Computed values

Calculations on orthorhombic yttrium niobate (Cmmm) (7.5 GPa) with PBE yield a mean electron mass of 0.84 m_e.
With PBEsol, we obtain for trigonal Sn$_{2}$CGe (P3m1) a bulk modulus of 75 GPa.
Calculations on 1T-titanium diselenide (-2.4% biaxial strain parallel to (0001), zero out-of-plane strain) with PBE+D3(BJ) yield a mean distance to the nearest neighbour of 2.522 Å, a shortest distance from Se to its first shell of neighbours of 2.522 Å and a longest distance from Se to its first shell of neighbours of 2.522 Å.
Calculations on a nanosheet of hafnium disulfide with HSE06@PBE yield a theoretical band gap of 2.04 eV.
With PET-MAD-S 1.6 (machine-learned potential), we obtain for Ga2AlPAs2 (I-4m2) a lowest optical phonon at the zone centre (negative if imaginary) of 85.48 cm⁻¹.
Calculations on low-cristobalite aluminum phosphate with PBEsol (remark: doubtful: it includes the strain energy of another functional's geometry) yield an energy relative to the P3121 structure of -0.39 meV/atom.
With PBEsol, we obtain for monoclinic Co$_{6}$AsP (C2) (-1.5% biaxial strain parallel to (010), zero out-of-plane strain) a density of states within about 0.4 eV of the Fermi level of 1.095 states/eV per atom, a spin polarisation near the Fermi level of -47.29 %, a largest spin moment on one atom of 1.288 μB, an energy relative to the unstrained cell of 7.954 meV/atom and a mean in-plane stress, positive in tension of -8.104 GPa.
With MACE-MPA-0 (machine-learned potential), we obtain for CsCl-type cesium hydride a volume of 28.5 Å³/atom. Experimentally, CsH (Fm-3m) has a volume of 32.40 Å³/atom (diffraction).
With PBEsol, we obtain for wurtzite aluminum arsenide (P6$_{3}$mc) (in the GaAs lattice) a lowest optical phonon at the zone centre (negative if imaginary) of 66.03 cm⁻¹.
Calculations on orthorhombic RbKS$_{3}$ (Cmc2$_{1}$) (+3% axial strain along [001] at fixed cross-section) with HSE06@PBE yield a theoretical smallest direct gap of 2.436 eV.
Calculations on B2 WMo (Pm$\bar{3}$m) with PBEsol yield a density of states within about 0.2 eV of the Fermi level of 0.518 states/eV per atom and a mean Fermi velocity of 6.418 10⁵ m/s.
Calculations on La2RuAlO6 (P4/mmm) (at 3 GPa) with PBEsol yield a lattice constant a of 3.835 Å, a lattice constant c of 7.670 Å, a density of 7.386 g/cm³, a mean distance to the nearest neighbour of 2.051 Å, a shortest distance from Al to its first shell of neighbours of 1.843 Å and a longest distance from Al to its first shell of neighbours of 1.918 Å.
With PET-OMAD-S (machine-learned potential), we obtain for orthorhombic MoPAs (Cmc2$_{1}$) (+3.6% axial strain along [100] at fixed cross-section) an energy relative to the unstrained cell of 14.15 meV/atom and a uniaxial stress, positive in tension of 7.998 GPa.
Calculations on trigonal InGa$_{3}$Se$_{4}$ (P3m1) with PBE+D3(BJ) (remark: without LO-TO splitting) yield a top optical phonon of 304 cm-1.
Calculations on CaNiGeH (P4/nmm) (-0.5% biaxial strain in the (100) plane) with PBEsol yield a volume of 14.6 Å³/atom. Experiment gives unstrained CaNiGeH (P4/nmm) a volume of 15.56 Å³/atom (diffraction).
With PBEsol, we obtain for MnFe2Pt4Ni5 (Pmmm) a net moment of 1.19 μB/atom.
With PBE, we obtain for tetragonal RbCaCo$_{4}$P$_{4}$ (P4/mmm) a lattice constant a of 3.704 Å and a lattice constant c of 12.47 Å.
With MACE-MPA-0 (machine-learned potential), we obtain for ZrTi7N8 (P2/m) (+3.6% uniaxial strain along [001]) an energy relative to the unstrained cell of 12.37 meV/atom and a uniaxial stress, positive in tension of 11.18 GPa.
With r²SCAN, we obtain for HfZr6TiN8 (P2/m) (+3% uniaxial strain along [010]) a lattice constant a of 5.524 Å, a lattice constant b of 3.304 Å, a lattice constant c of 10.55 Å, a density of 7.747 g/cm³, a mean distance to the nearest neighbour of 2.248 Å and a shortest distance from N to its first shell of neighbours of 2.211 Å.
Calculations on tetragonal yttrium tantalate (P$\bar{4}$m2) with GW (G0W0@PBE) yield a theoretical smallest direct gap of 4.250 eV. Measurements on YTaO4 (C2/c) find an optical gap of 5.0 eV (single crystal, absorption edge from Tauc plots of polarized transmittance).
With PBE, we obtain for rhombohedral GaAl$_{3}$O$_{6}$ (R$\bar{3}$) (in the InAl$_{3}$O$_{6}$ lattice) a mean distance to the nearest neighbour of 1.932 Å and a mean distance from the Ga site to its 6 nearest neighbours of 2.062 Å.
With PBE, we obtain for monoclinic NaInSi$_{2}$O$_{6}$ (C2/c) an energy of formation of -2.32 eV/atom.
With SCAN, we obtain for trigonal Ag$_{2}$AuSn (P3m1) (remark: doubtful) a density of states within about 0.2 eV of the Fermi level of 0.292 states/eV per atom.
With PBEsol, we obtain for cubic Si$_{7}$C (P$\bar{4}$3m) (shear strain of +3.6% between the [110] and [001] directions) a mean distance to the nearest neighbour of 2.114 Å, a shortest distance from C to its first shell of neighbours of 1.986 Å and a longest distance from C to its first shell of neighbours of 2.017 Å.